Simulation summary

| crystal | space group | system | theory | result | experimental value |
|---|---|---|---|---|---|
| WMoAl10 | P312 | Cd substituting for Al (site 2 of 5), 1 in 30 | r2SCAN | lattice constant a 4.898 Å; lattice constant c 8.831 Å; mean distance from the doped site to its 12 nearest neighbours 2.830 Å; change in volume per atom 1.323 % | - |
| SnSSe | P3m1 | - | PBE+D3(BJ) | lattice constant a 3.752 Å; lattice constant c 11.85 Å; density 5.283 g/cm³; mean distance to the nearest neighbour 2.642 Å; mean spacing of the layers 5.923 Å | - |
| WCrN2 | I4mm | - | PBE | lattice constant a 2.772 Å; lattice constant c 11.42 Å; density 9.985 g/cm³; mean distance to the nearest neighbour 2.024 Å; shortest distance between two atoms 2.015 Å | - |
| Ta3NbS8 | Cm | - | PBE+D3(BJ) | lattice constant a 6.604 Å; lattice constant b 23.37 Å; lattice constant c 3.297 Å | - |
| cubic MoNa₂O₄ | - | Nb-on-Mo substitution, 1 in 8 | r2SCAN | lattice constant a 9.086 Å; mean distance from the doped site to its 4 nearest neighbours 1.856 Å; change in volume per atom 0.630 % | - |
| HgN₂Si | R3m | Ga-on-Si substitution, 1 in 7 | PBEsol | lattice constant a 3.133 Å; lattice constant c 17.66 Å; mean distance from the doped site to its nearest neighbour 1.835 Å; change in volume per atom 1.040 % | - |
| Na₃PS₄ | I4̄3m | - | PBEsol | lattice constant a 6.920 Å; density 2.287 g/cm³; mean distance to the nearest neighbour 2.352 Å; shortest distance between two atoms 2.068 Å | a = 6.997 Å (cubic), density 2.2 g/cm³ (cubic, approximate value) |
| ClLaTe | P4/nmm | Ba-on-La substitution, 25% Ba | r2SCAN | lattice constant a 4.614 Å; lattice constant c 8.413 Å; mean distance from the doped site to its 9 nearest neighbours 3.307 Å; change in volume per atom 3.744 % | - |
| calcium aluminum silicide (CaAl₂Si₂) | P3̄m1 | under +1% of biaxial strain in the (0001) plane | PBE | lattice constant a 4.199 Å; lattice constant c 7.032 Å | unstrained CaAl2Si2 (trigonal CaAl2Si2-type, P-3m1): a = 4.137, c = 7.131 Å (298 K, single crystal X-ray diffraction) |
| Ge3Si3N8 | P-6 | - | PBE | lattice constant a 7.886 Å; lattice constant c 3.015 Å | - |
| α-OSn | P4/nmm | In-on-Sn substitution, 1 in 16 | r2SCAN+D3(BJ) | lattice constant a 3.779 Å; lattice constant c 4.739 Å; mean distance from the doped site to its 4 nearest neighbours 2.324 Å; change in volume per atom -1.605 % | - |
| Mg5ZnSe6 | Cmmm | - | PBE | lattice constant a 5.485 Å; lattice constant b 16.45 Å; lattice constant c 5.485 Å | - |
| hafnium titanium sulfide (Hf₂TiS₆) | P3̄m1 | In-on-Hf substitution, 12.5% In | r2SCAN+D3(BJ) | lattice constant a 3.568 Å; lattice constant c 17.20 Å; mean distance from the doped site to its 6 nearest neighbours 2.591 Å; change in volume per atom -0.484 % | - |
| A15 GaMo₃ | Pm3̄n | - | r2SCAN | lattice constant a 4.945 Å | a = 4.943 Å (β-W type) |
| tantalum palladium selenide (Ta₂PdSe₆) | C2/m | - | rev-vdW-DF2 | lattice constant a 12.58 Å; lattice constant b 3.379 Å; lattice constant c 10.50 Å; density 7.837 g/cm³; mean distance to the nearest neighbour 2.543 Å; β of the conventional cell 116.6 ° | a = 12.418, b = 3.369, c = 10.395 Å (layered monoclinic, single crystal, 100 K, synchrotron single-crystal XRD, on the paper's own axes) |
| HfO2 | P42/nmc | Si substituting for Hf, under +3% of biaxial strain in the (001) plane, 6.25% Si | PBEsol | lattice constant a 3.659 Å; lattice constant c 5.063 Å; mean distance from the doped site to its 4 nearest neighbours 1.680 Å; change in volume per atom -0.297 % | - |
| defect chalcopyrite CdGa₂Se₄ | - | - | r2SCAN | lattice constant a 5.814 Å; lattice constant c 10.81 Å; density 5.158 g/cm³; mean distance to the nearest neighbour 2.455 Å; mean distance from Ga to its 4 nearest neighbours 2.422 Å | a = 5.74 Å, density 5.32 g/cm³ (defect chalcopyrite) |
| Ga8P3As2Sb3 | Pm | Sn substituting for Sb (site 3 of 3), 1 in 6 | PBE | lattice constant a 7.140 Å; lattice constant b 8.252 Å; lattice constant c 7.155 Å; mean distance from the doped site to its 4 nearest neighbours 2.639 Å; change in volume per atom -0.371 % | - |
| titanium oxide (TiO₂) | Pnma | - | PBE | lattice constant a 5.983 Å; lattice constant b 3.775 Å; lattice constant c 9.063 Å; density 2.591 g/cm³; mean distance to the nearest neighbour 1.844 Å; shortest distance between two atoms 1.787 Å | TiO2 (phase not stated): density 4.2 g/cm³ (300 K) |
| zinc blende CdTe | F4̄3m | Mg-on-Cd substitution, 1 in 16 | r2SCAN | lattice constant a 6.552 Å; mean distance from the doped site to its 4 nearest neighbours 2.797 Å; change in volume per atom -0.272 % | - |
| AgMg3 | P63/mmc | - | PBEsol | lattice constant a 6.115 Å; lattice constant c 4.827 Å; density 3.841 g/cm³; mean distance to the nearest neighbour 2.961 Å; shortest distance between two atoms 2.961 Å | a = 4.88, c = 7.79 Å |
| magnesium zinc oxide (Mg₃ZnO₄) | Pmmm | - | PBEsol | lattice constant a 2.993 Å; lattice constant b 4.225 Å; lattice constant c 5.974 Å; density 4.446 g/cm³; mean distance to the nearest neighbour 2.105 Å; mean distance from Mg to its 6 nearest neighbours 2.109 Å | - |
| bismuth scandium oxide (BiScO₃) | R3c | Mn-on-Sc substitution, 1 in 6 | PBE | lattice constant a 5.728 Å; lattice constant c 14.54 Å; mean distance from the doped site to its 6 nearest neighbours 2.082 Å; change in volume per atom -1.333 % | - |
| Ti2CN | P4/mmm | Ge substituting for C, 1 in 8 | PBEsol | lattice constant a 3.044 Å; lattice constant c 4.309 Å; mean distance from the doped site to its 6 nearest neighbours 2.312 Å; change in volume per atom 4.156 % | - |
| indium gallium sulfide (InGaS₂) | P6̄m2 | P-on-S substitution (next to 3 Ga), 6.25% P | PBE+D3(BJ) | lattice constant a 3.747 Å; lattice constant c 15.62 Å; mean distance from the doped site to its 3 nearest neighbours 2.338 Å; change in volume per atom -0.366 % | - |
| iron telluride (FeTe) | Cmme | under -2.4% of biaxial strain in the (001) plane | rev-vdW-DF2 | lattice constant a 5.061 Å; lattice constant b 5.235 Å; lattice constant c 6.411 Å | - |
| BiNaSeTe | R3m | - | PBE | lattice constant a 4.362 Å; lattice constant c 22.20 Å; density 5.972 g/cm³; mean distance to the nearest neighbour 3.050 Å; shortest distance between two atoms 3.015 Å | - |
| CMo₂NTi₂ | I4̄m2 | - | PBEsol | lattice constant a 4.196 Å; lattice constant c 8.421 Å; density 7.026 g/cm³; mean distance to the nearest neighbour 2.014 Å; shortest distance between two atoms 1.992 Å | - |
| potassium scandium oxide (KScO₂) | R3̄m | Eu-on-K substitution, 1 in 7 | LDA | lattice constant a 3.179 Å; lattice constant c 17.61 Å; mean distance from the doped site to its 6 nearest neighbours 2.522 Å; change in volume per atom -1.263 % | - |
| BrPV | P3m1 | - | PBE+D3(BJ) | lattice constant a 3.359 Å; lattice constant c 5.775 Å; density 4.761 g/cm³; mean distance to the nearest neighbour 2.427 Å; mean spacing of the layers 5.775 Å | - |
| γ-CuTi | P4/nmm | - | PBE | lattice constant a 3.121 Å; lattice constant c 5.935 Å; density 6.402 g/cm³; mean distance to the nearest neighbour 2.606 Å; mean distance from Ti to its 14 nearest neighbours 2.868 Å | a = 3.11 Å (CuTi type (B11), Ti-rich side); CuTi (amorphous): density 6.25 g/cm³ |
| titanium chromium nitride (Ti₃CrN₄) | Pm3̄m | Cl-on-N substitution (next to 6 Ti), 6.25% Cl | PBEsol | lattice constant a 4.236 Å; mean distance from the doped site to its 6 nearest neighbours 2.335 Å; change in volume per atom 4.387 % | - |